Simulation summary

CaAg [Cmcm, No. 63], (100) slab, 6.1 Å thin film / PBE / DOS near E$_{F}$ (about ±0.2 eV): 0.679 states/eV per atom
MoSi2-type Hf2Cu [I4/mmm], neutral Hf-on-Cu antisite, under -0.8% of biaxial strain in the (001) plane, 27-atom cell, Cu-rich / r2SCAN / defect formation enthalpy ΔH$_{f}$: 2.99 eV
cotunnite (PbCl$_{2}$), (100) slab, 11.3 Å thin film / PBEsol / VBM depth below vacuum: 5.79 eV
LaPt2Si2 [P4/nmm], (100) surface, 8.6 Å film / PBE (remark: doubtful) / DOS near E$_{F}$ (about ±0.2 eV): 0.333 states/eV per atom
LiAgTa$_{2}$O$_{6}$ [R3, No. 146], neutral Ta vacancy (site 2 of 2), 40-atom supercell / PBEsol / M$_{tot}$ per cell: 1 μ_B / largest atomic spin magnetic moment: 0.288 μ_B
NaCl-type SnSe, (001) slab, 9.0 Å thin film / SCAN / VBM depth below vacuum: 4.18 eV; vs experiment: SnSe (orthorhombic (GeS-type, Pnma)): ionisation energy 4.92 eV ((100) face, XPS secondary cut-off)
Mn [Fm$\bar{3}$m, No. 225], Ni substitutional, 1-in-27 replacement / WC (remark: doubtful: it includes the strain energy of another functional's geometry) / substitutional energy: 0.00 eV
TaWCN [Pmm2, No. 25], neutral N on the C site, 32-atom supercell / r2SCAN / DOS near E$_{F}$ (about ±0.4 eV): 0.074 states/eV per atom
Li$_{2}$TaNbO$_{6}$ [R$\bar{3}$, No. 148] / PBE / unit cell dimension a: 5.208 Å / cell parameter along the c axis: 13.85 Å / mass density: 5.875 g/cm3
TaWS2Se2 [P3m1], P substituting for S (next to 3 W), 12.5% P / r²SCAN+D3(BJ) / unit cell dimension a: 3.327 Å / cell parameter along the c axis: 12.53 Å / avg. dopant–NN distance (3 neighbors): 2.409 Å / volume change per atom: 0.165 %
beta-Si$_{3}$N$_{4}$ [P6$_{3}$/m, No. 176], (0001) slab, 7.3 Å thin film / PBE / electron affinity: 3.97 eV; vs experiment: Si3N4 (amorphous): electron affinity 2 eV
GeGa$_{2}$Te$_{4}$, two-dimensional structure / PBEsol (remark: doubtful) / E$_{vac}$ − E$_{F}$: 4.88 eV